Computed values

WC predicts that NbSb2 in C2/m, no. 12 has an electronic DOS in a window of about ±0.4 eV centered on the Fermi energy of 0.258 states/eV per atom.
PBEsol predicts that TaTi7Si8 in Pmmm, no. 47 has an electronic DOS in a window of about ±0.4 eV centered on the Fermi energy of 0.607 states/eV per atom.
LAK gives C14 TiFe2 ((0001) in-plane biaxial strain of -4.5%) (remark: doubtful) an electronic DOS in a window of about ±0.4 eV centered on the Fermi energy of 0.599 states/eV per atom, a spin polarization near the Fermi level of -4.46 % and a largest atomic spin magnetic moment of 2.339 μB. In the lab, TiFe2 (P63/mmc) shows an ordered moment of 1.4 μB (for Fe, the largest, on the 6h site, at 4 K).
PBEsol predicts that ZrW5N6 in P-31m, no. 162 has an electronic DOS in a window of about ±0.4 eV centered on the Fermi energy of 0.435 states/eV per atom.
WC predicts that Ba3ReH7 in P63/mmc, no. 194 (fixed Ca3ReH7 cell) has an electronic DOS in a window of about ±0.4 eV centered on the Fermi energy of 0.235 states/eV per atom.
PBEsol gives NbV4Si3 in I4/mcm an electronic DOS in a window of about ±0.4 eV centered on the Fermi energy of 0.748 states/eV per atom.
PBE predicts that La2Ru6SiGe3 in P-6m2 (-3.6% biaxial strain in the (0001) plane, other dimensions held) has an electronic DOS in a window of about ±0.4 eV centered on the Fermi energy of 0.835 states/eV per atom and an average in-plane stress (tensile positive) of -14.67 GPa.
r2SCAN gives CrNbN2 in P4/mmm, no. 123 (spin-polarized, FM) an electronic DOS in a window of about ±0.4 eV centered on the Fermi energy of 0.378 states/eV per atom, a spin polarization near the Fermi level of 14.95 % and a largest atomic spin magnetic moment of 2.756 μB.
PBEsol gives Ti3Co2Ni2Si5 in Pmm2, no. 25 ((001) in-plane biaxial strain of +1%) an electronic DOS in a window of about ±0.4 eV centered on the Fermi energy of 0.421 states/eV per atom.
LAK gives Cd5HgTe6 in C2/m, no. 12 (at a pressure of 4 GPa) (remark: doubtful) an electronic DOS in a window of about ±0.4 eV centered on the Fermi energy of 0.206 states/eV per atom.
PBE gives ReSTe in P3m1, no. 156 an electronic DOS in a window of about ±0.4 eV centered on the Fermi energy of 0.707 states/eV per atom.
vdW-DF-C09 predicts that ordered WTaSe3.5Te0.5 in P3m1, no. 156 has an electronic DOS in a window of about ±0.4 eV centered on the Fermi energy of 0.382 states/eV per atom.
vdW-DF-cx predicts that LaIr3 in R-3m (+2% uniaxial strain along [1-100]) (remark: doubtful: the cells may differ in a second way, such as a distortion that only some of them made, so their differences needn't come from the stated change) has an electronic DOS in a window of about ±0.4 eV centered on the Fermi energy of 0.893 states/eV per atom.
PBEsol predicts that Pb3Ta3C4Ge2 in P3m1, no. 156 has an electronic DOS in a window of about ±0.4 eV centered on the Fermi energy of 0.449 states/eV per atom.
r2SCAN gives MnZnO2 in P3m1, no. 156 (spin polarisation off) an electronic DOS in a window of about ±0.4 eV centered on the Fermi energy of 0.635 states/eV per atom.
r²SCAN+rVV10 gives PtCrO2 in C2/m, no. 12 an electronic DOS in a window of about ±0.4 eV centered on the Fermi energy of 0.136 states/eV per atom and a largest atomic spin magnetic moment of 2.813 μB.